{"compound": "Rb2PdSe16", "space_group": "P-4b2", "method": "r²SCAN+rVV10", "me* [mₑ]": 0.71}
{"compound": "Mo2NaO8Sc", "space_group": "P-3m1, #164", "method": "r²SCAN", "effective hole mass parallel to the ab plane [mₑ]": 2.7, "effective mass of holes in the c direction [mₑ]": 18}
{"compound": "NbRh2Cu", "space_group": "P4/mmm", "method": "r²SCAN", "EFG Vzz (Nb) [×10²¹ V/m²]": -0.66, "(Vxx − Vyy)/Vzz at the Nb site": 0.00, "magnitude of the Nb quadrupole coupling constant [MHz]": 5.12, "highest nuclear quadrupole resonance frequency of niobium [MHz]": 0.853, "EFG Vzz (Rh) [×10²¹ V/m²]": -7.26, "(Vxx − Vyy)/Vzz at the Rh site": 0.76}
{"compound": "manganese sulfate", "space_group": "P-1, #2", "method": "r²SCAN+U", "average net Bader charge per Mn atom [e]": 1.63, "average net Bader charge per S atom [e]": 4.08, "average net Bader charge per O atom [e]": -1.43}
{"compound": "Zr2Ti5Ni2Zn", "space_group": "P4/mbm", "method": "r²SCAN", "ε2 at 0.5 eV excluding the intraband (Drude) term": 72, "ε2 at 0.75 eV excluding the intraband (Drude) term": 54, "ε2 at 1 eV excluding the intraband (Drude) term": 43, "ε2 at 1.25 eV excluding the intraband (Drude) term": 35, "ε2 at 1.5 eV excluding the intraband (Drude) term": 29, "ε2 at 2 eV excluding the intraband (Drude) term": 24}
{"compound": "sodium pentafluoroantimonate(III)", "space_group": "P212121, #19", "method": "r²SCAN", "electron density-of-states effective mass [mₑ]": 3.7, "300 K effective density of conduction-band states NC [per cm³]": 1.8e+20, "energy separation to the next conduction band [eV]": 0.00, "effective hole mass [mₑ]": 8.9, "mh* (DOS) [mₑ]": 11, "valence band effective density of states Nv at 300 K [per cm³]": 8.7e+20}
{"compound": "C10H7ClO", "space_group": "Pna21", "method": "r²SCAN", "bandgap (r2SCAN, SOC not included) [eV]": 2.71}
{"compound": "nickel(II) hexafluoroantimonate", "space_group": "P-1, #2", "method": "HSE", "largest absolute integrated magnetization in any Ni atomic sphere [μ_B]": 1.78}
{"compound": "Sn5Te6", "space_group": "C2/m, #12", "method": "r²SCAN+rVV10", "L* value": 82, "CIE 1976 a* coordinate": 6, "b* (CIELAB color)": 1, "metric chroma C*ab": 6}
{"compound": "CaP2Pd2", "space_group": "P4/nmm, #129", "method": "r²SCAN", "reflectance (λ = 450 nm) [%]": 32, "reflectance (λ = 550 nm) [%]": 56, "reflectance (λ = 633 nm) [%]": 66, "reflectance (λ = 650 nm) [%]": 68}
{"compound": "Mg2Pd2Zr", "space_group": "Cmmm, #65", "method": "r²SCAN", "ρ_calc [g/cm^3]": 6.16}
{"compound": "AsHMgSr", "space_group": "P4/nmm, #129", "method": "r²SCAN + spin-orbit coupling", "energy separation of the spin-split valence bands [meV]": 0.00, "valence-band spin-splitting constant [eV Å]": 0.00, "spin-splitting energy ΔE (CB) [meV]": 0.00, "spin-splitting parameter α of the conduction band [eV Å]": 0.00}
{"compound": "Al3GaSr2Zn4", "space_group": "P-4m2, #115", "method": "r²SCAN", "L* value": 80, "CIE 1976 a* coordinate": -3, "b* (CIELAB color)": 3, "metric chroma C*ab": 4}
{"compound": "CoCs2O4Si", "space_group": "Cmc21, #36", "method": "r²SCAN+U", "maximum sphere-projected spin moment [μ_B]": 2.47, "min E(other magnetic orders) − min E(altermagnetic orders) [meV per magnetic atom]": -0.8}
{"compound": "As4Ca2Ni3Zn", "space_group": "P-4m2, #115", "method": "r²SCAN", "reflectance (λ = 450 nm) [%]": 37, "reflectance (λ = 550 nm) [%]": 30, "reflectance (λ = 633 nm) [%]": 36, "reflectance (λ = 650 nm) [%]": 39}
{"compound": "GdPt2Si", "space_group": "Pnma", "method": "r²SCAN", "maximum ρλ over the transport axes [×10⁻¹⁶ Ω m²]": 33.6, "spin polarization of the current [%]": 13}
{"compound": "In2O9Pb2Si2", "space_group": "Pna21, #33", "method": "r²SCAN + spin-orbit coupling", "energy separation of the spin-split valence bands [meV]": 0.00, "spin-splitting energy ΔE (CB) [meV]": 0.00, "spin-splitting parameter α of the conduction band [eV Å]": 0.08}
{"compound": "Cu3(PO4)2", "space_group": "P-3m1", "method": "HSE", "largest absolute integrated magnetization in any Cu atomic sphere [μ_B]": 0.75, "largest absolute integrated magnetization in any O atomic sphere [μ_B]": 0.11, "observed": "Cu3(PO4)2 (P-1): ordered moment 0.68 μB (for Cu)"}
{"compound": "ClNO4S", "space_group": "P21/c, #14", "method": "r²SCAN+rVV10", "E_f [eV per atom]": -0.7}
{"compound": "Pr(HPO3)(H2PO2)·2H2O", "space_group": "P212121", "method": "r²SCAN+rVV10", "remark": "4f levels left out", "ΔE_hull [meV per atom]": 43, "ρ_calc [g/cm^3]": 2.83}
{"compound": "monoclinic lithium stannate", "method": "r²SCAN", "E(VB) − E(VB−1) [eV]": 0.00}
{"compound": "LiTlTiF6", "space_group": "P312", "method": "r²SCAN", "hydrostatic pressure coefficient of the energy gap [meV/GPa]": -180, "computed bandgap volume deformation potential αV [eV]": 5.66, "computed aV (lowest direct gap) [eV]": 5.53, "hydrostatic bulk modulus [GPa]": 31.4}
{"compound": "SrPd4Al6", "space_group": "P-6m2", "method": "r²SCAN", "reflection dip wavelength λ_dip [nm]": 410, "reflectance at the local minimum of the reflection spectrum [%]": 39}
{"compound": "Tl3MnBr5", "space_group": "I4/mcm", "method": "r²SCAN+U+rVV10", "shortest Mn–Br bond length [Å]": 2.50, "shortest Tl–Br bond length [Å]": 3.23}